First-principles data

formula; space group; system; theory; remark; calculated E_gap [eV]; experimental value
InGaSe2; P3m1; at 1 GPa; DD-PBE0; -; 1.23; -
KYF4; P4/mmm; -; evGW0@PBEsol; -; 10.50; -
AgTaO3; R-3c; -; DFT-HSE06; -; 2.95; -
Zn₂Ti₃Zr₃Si; P-62m; -; HISS; -; 0.00; -
Zn₂Cd₃PbSe₆; Cm; -; DFT-PBEsol; -; 1.11; -
chalcopyrite ZnGeN₂; -; -; DFT (LDA); -; 1.84; ZnGeN2 (Pna21): band gap = 3.4 eV (vapor-liquid-solid grown, photoluminescence)
ordered GaAs₀.₆₂₅Sb₀.₃₇₅; R3m; -; DFT-r2SCAN; -; 0.00; -
GaAlN2; R3m; +1.2% biaxial strain in the (0001) plane; DD-r²SCANH; -; 4.36; -
LaPbS₂F; P4/nmm; constrained to the BaLaS₂F lattice; r²SCAN+SOC; -; 0.67; -
LaAt₃; Cmcm; -; DD-r²SCANH; -; 2.61; -
ordered Mg₀.₅Zn₀.₅Y₂O₄; F-43m; -; DFT (LDA); -; 2.98; -
Ga₂Te₅; I4/m; uniaxial [001] strain of +2.4%; DFT-HSE06; -; 1.61; Ga2Te5 (I4/m): smallest direct gap = 1.36 eV (film, optical absorption corrected for scattering)
Pt₂Cu₂Ti; I4/mmm; -; r²SCAN+rVV10; -; 0.00; -
WVCN; Pmn2₁; constrained to the NbWCN lattice; HSEsol; -; 0.00; -
HfZnS₃; R-3c; -; DFT-r2SCAN; -; 1.37; -
SbNO; I2₁2₁2₁; -; DFT-HSE06; -; 2.55; -
Ge3Si3C2; Pmm2; -; rSCAN; doubtful: the gap is so narrow that the bands may be crossed or inverted; 0.07; -
ScKTeSe; P1; -; DD-r²SCANH; -; 2.29; -
InBa₂O₃Cl; P4/nmm; -; r²SCAN+D3(BJ); -; 2.70; -
baddeleyite TiO₂; -; shear strain of +1.5% between the [100] and [010] directions; DFT (LDA); -; 2.13; TiO2 (TiO2(B)): band gap = 3.0 eV (n-type)
HfTaNbC2; Imm2; -; DFT-HSE06; -; 0.00; -
HfPb2GeO8; Cmm2; on the lattice of HfSn2GeO8; revTPSS; -; 1.09; -
TaRhSn; F-43m; +4.5% biaxial strain in the (001) plane; DFT-HSE06; -; 1.17; -
AgYAs; P-6m2; constrained to the YPdAs lattice; SCAN; -; 0.00; -